[PBE+D3(BJ)] Al3BP4 [No. 215]: mean high-frequency relative permittivity = 9.280
[SevenNet-0 (machine-learned potential)] rhombohedral antimony: lowest Γ-point phonon frequency excluding acoustic modes (imaginary reported as negative) = 97.21 1/cm
[WC] LuInN2 (lutetium indium nitride) [No. 123]: computed energy gap = 0.00 eV
[LDA] TiTaO4 (titanium tantalum oxide) [No. 113]: net magnetic moment μ = 0.15 μB per atom
[LDA] Bi2Se2Te, ultrathin sheet, +1% in-plane biaxial strain: conduction band minimum below the vacuum level = 5.12 eV
[PW91] PbZnS2 (lead zinc sulfide) [No. 166], external pressure of 6 GPa: computed energy gap = 0.00 eV
[LAK] B2 PdMg: average volume per atom = 16.5 Å³ per atom [lab value: volume = 15.78 Å³/atom (diffraction)]
[rev-vdW-DF2] carbon [No. 166], +1% (0001) biaxial strain: average volume per atom = 9.1 Å³ per atom [lab value: unstrained C (Fd-3m): volume = 5.67 Å³/atom (diffraction)]
[PBE] InAl3O6 (indium aluminum oxide) [No. 8]: ρ = 4.544 g/cm3, mean distance to the closest neighbouring atom = 1.853 Å, unit cell dimension a = 12.12 Å, lattice parameter b = 3.023 Å, cell length c = 6.029 Å, β (conventional cell) = 105.1 degrees
[LDA] GaInPAs [No. 160], biaxially strained by +1.5% in the (0001) plane, cell otherwise fixed: computed energy gap = 0.00 eV
[PBEsol] SnSi9 [I-4m2], +0.5% uniaxial strain along [001]: lowest Γ-point phonon frequency excluding acoustic modes (imaginary reported as negative) = 69.13 1/cm
[PBE] thortveitite-type manganese pyrovanadate: average volume per atom = 12.7 Å³ per atom [lab value: volume = 12.85 Å³/atom (diffraction)]
[PBE+U] MnNi7O8 (manganese nickel oxide) [No. 225]: unit cell dimension a = 8.495 Å
[PBEsol] tantalum pentoxide [No. 139], external pressure of 20 GPa: average volume per atom = 16.0 Å³ per atom [lab value: Ta2O5 (Pmmm) at ambient pressure: volume = 12.73 Å³/atom (diffraction)]
[PBEsol] InAlN2 (indium aluminum nitride) [No. 33]: ρ = 5.549 g/cm3, mean distance to the closest neighbouring atom = 1.955 Å, unit cell dimension a = 5.714 Å, lattice parameter b = 6.635 Å, cell length c = 5.362 Å, minimum distance from In to any other atom = 2.145 Å
[PBEsol+U] MnPbCl2I2, ultrathin sheet, +4.8% in-plane biaxial strain: m_e* = 0.42 mₑ
[revTPSS] VGe2Sb [No. 160]: heat of formation = 0.14 eV per atom
[LDA] potassium hexachloroniobate(V) [No. 216], biaxially strained by +2.4% in the (001) plane, cell otherwise fixed: lowest Γ-point phonon frequency excluding acoustic modes (imaginary reported as negative) = -29.32 1/cm
[r²SCAN] Sc4GaN5 (scandium gallium nitride) [No. 139], in the Sc4InN5 lattice (remark: without LO-TO splitting): ω_max(Γ) = 665 1/cm
[PBE] TiNbSi4 [Amm2]: lowest Γ-point phonon frequency excluding acoustic modes (imaginary reported as negative) = 141.9 1/cm
[PBEsol] Mn2ZrTiO6 (manganese zirconium titanium oxide) [No. 146]: largest atomic spin magnetic moment = 4.243 μ_B
[PBE] KRbBrI [No. 123], +2.4% (001) biaxial strain: computed energy gap = 3.88 eV
[PBE] inverse spinel magnesium gallate [No. 74]: m_e* = 0.25 mₑ
[SevenNet-0 (machine-learned potential)] Cd2SeS [No. 216]: heat of formation = -0.63 eV per atom